First-principles data

Compound, Space group, Case, lab value, Theory, Result
cubic inverse perovskite Ca3GeO, -, at 4 GPa, Ca3GeO (Pm-3m) at ambient pressure: volume 21.14 Å³/atom (diffraction), PBEsol+D3(BJ), volume 18.6 Å3/atom
VPt, Pm-3m, on the lattice of TiPt, -, PBEsol, magnetization M 1.00 μB per atom
tetragonal Co1 Fe1 Sc2, "P4/mmm, no. 123", -, -, PBEsol, DOS near EF (about ±0.2 eV) 0.989 states/eV per atom; ⟨vF⟩ 2.704 10⁵ m/s; spin polarization around the Fermi energy -55.70 %; maximum local spin moment 0.641 Bohr magnetons; magnetocrystalline anisotropy energy E_MCA (positive favors an easy axis) 0.046 meV atom⁻¹; magnetocrystalline anisotropy energy per unit volume (positive values favor an easy axis) 0.512 MJ/m³
monoclinic Al5 Ni3 Pt2, "C2/m, no. 12", +3% biaxial strain in the (001) plane, -, optB88-vdW, DOS near EF (about ±0.2 eV) 0.388 states/eV per atom
orthorhombic Ba1 Ca1 O6 Ti2, "Pmm2, no. 25", -1.2% biaxial strain in the (100) plane, -, PBEsol, volume 11.9 Å3/atom
cubic perovskite BaNbO3, -, -, volume 13.18 Å³/atom (diffraction), PBEsol, volume 13.5 Å3/atom
tetragonal Co1 Mn1 Ru2, "I4/mmm, no. 139", on the lattice of MnFe2Co, -, PBEsol, theoretical E_gap 0.00 eV
Ba2TiSnO6, P4/mmm, -, -, r2SCAN, lattice parameter along the a axis 4.074 Å; unit cell dimension c 8.114 Å; density ρ 6.624 g/cc; mean NN distance 2.172 Å; shortest Sn–neighbor distance in the first coordination shell 2.037 Å; maximum distance from Sn to its first-shell neighbors 2.101 Å